formula; space group; case; lab value; theory; computed VBM–CBM gap [eV]
Zr2SnP; P63/mmc; -; -; r2SCAN; 0.00
monoclinic GaFeInF6; C2; spins parallel; -; HISS; 4.78
akimotoite (magnesium metasilicate); R-3; +3% biaxial strain in the (11-20) plane; unstrained MgSiO3 (enstatite, Pbca): band gap = 8.8 eV (300 K, normal-incidence specular reflectance); PBEsol; 5.43
orthorhombic FeLi2GeSe4; Pmn21; -; -; PBEsol; 0.19
trigonal Zn6IrSrBa; P3m1; -; -; r2SCAN; 0.00
cubic As4GeS8; F-43m; -; -; PBE0; 2.16
tetragonal ordered ZnS0.2Te0.8; I-4; -; -; HSE06; 2.24
monoclinic Cu4CaSrO6; P21/m; -; -; HSE06; 0.42
orthorhombic CdHg2O3; Cmc21; on the lattice of Hg2ZnO3; -; rMS-RPBEl; 0.48
C28H18N2O2; P21/c; at 6 GPa; C28H18N2O2 (P21/c): optical gap = 1.7 eV (film, UV-vis absorption edge); HSE06+D3(BJ); 0.55
monoclinic TeSO4; C2/c; at 8 GPa; -; HSE06+D3; 3.79
tetragonal RhIrCr4Si2; P-4m2; -; -; PBEsol+DMFT; 0.00
monoclinic SnAg4; C2/m; +2.4% biaxial strain in the (100) plane; -; HSE06; 0.00
trigonal Al2InP2As; P3m1; -; -; HSE06; 1.53
Ti6IrBi; Pm-3; at 6 GPa; -; HISS; 0.00
tetragonal CHN; I4mm; -; -; PBE0; 9.32